crystal & space group & system & functional & result & measured \\
\hline
SrPdSi3 & I4mm & - & r2SCAN & volume 18.6 Å³ per atom & - \\
monoclinic LiGd4RhSi4 & P21/m, no. 11 & - & r2SCAN & maximum local magnetic moment 7.26 Bohr magnetons; Js 0.00 T; magnitude of the spin polarisation P at the Fermi energy 0.0 %; energy change from FM to the most stable non-FM ordering -1 meV per magnetic atom & - \\
LiLu2In & Fm-3m & - & r2SCAN & crystallographic density Dx 8.18 g/cc; energy above the convex hull of competing phases 26 meV atom⁻¹; cohesive energy Ec 3.45 eV atom⁻¹; density of states at the Fermi level 0.62 per eV per atom & - \\
K2NiF4-type Ca2SiO4 & - & - & HSE06 & computed direct band gap 6.95 eV; crystallographic density Dx 3.87 g/cc; energy above the convex hull of competing phases 182 meV atom⁻¹ & Ca2SiO4 (monoclinic (belite), P21/c): density 3.28 g/cm³ \\
cubic Na2BaPb & Fm-3m, no. 225 & - & r²SCAN+rVV10 & crystallographic density Dx 5.23 g/cc; energy above the convex hull of competing phases 12 meV atom⁻¹; cohesive energy Ec 2.28 eV atom⁻¹; density of states at the Fermi level 0.08 per eV per atom & - \\
CsNbI3 & P-6m2 & - & r²SCAN+rVV10 & volume 38.6 Å³ per atom & - \\
MgPt3 & Pm-3m & - & PBE & ΔEf -0.58 eV atom⁻¹ & formation enthalpy -178 kJ/mol (at 298 K, by solution calorimetry) \\
orthorhombic K2PtAs2 & Cmcm, no. 63 & - & r2SCAN & crystallographic density Dx 5.14 g/cc; energy above the convex hull of competing phases 179 meV atom⁻¹; cohesive energy Ec 3.07 eV atom⁻¹; density of states at the Fermi level 0.74 per eV per atom & - \\
monoclinic Li2BeTiO4 & Pc, no. 7 & - & HSE06 & computed VBM–CBM gap 6.49 eV & - \\
hexagonal EuPdAs & P63/mmc, no. 194 & - & PBE & maximum local magnetic moment 6.64 Bohr magnetons; Js 1.14 T; magnitude of the spin polarisation P at the Fermi energy 83 %; energy change from FM to the most stable non-FM ordering 4 meV per magnetic atom & - \\
trigonal CaMn2P2 & P-3m1, no. 164 & - & HSE06+D3 & magnetization M 0.00 μ_B/atom & - \\
tetragonal Sr2LuTaO6 & I4/m, no. 87 & - & r²SCANh & computed direct band gap 5.19 eV; crystallographic density Dx 7.58 g/cc & - \\
tetragonal MnNb2O6 & P42/mnm, no. 136 & - & r²SCAN+U & crystallographic density Dx 5.27 g/cc & MnNb2O6 (manganocolumbite, Pbcn): density 5.28 g/cm³ \\
monoclinic Co4Fe5Ge3O16 & Cm, no. 8 & - & r²SCAN+U & maximum local magnetic moment 3.93 Bohr magnetons; Js 0.00 T; energy change from FM to the most stable non-FM ordering -61 meV per magnetic atom & - \\
trigonal TlNi2Se3 & P-3m1, no. 164 & - & PBE & crystallographic density Dx 6.98 g/cc; energy above the convex hull of competing phases -21 meV atom⁻¹; cohesive energy Ec 3.57 eV atom⁻¹; density of states at the Fermi level 0.07 per eV per atom & - \\
orthorhombic B3Se2S3I & Pnma, no. 62 & NSP calculation & r²SCAN+rVV10 & computed direct band gap 1.00 eV & - \\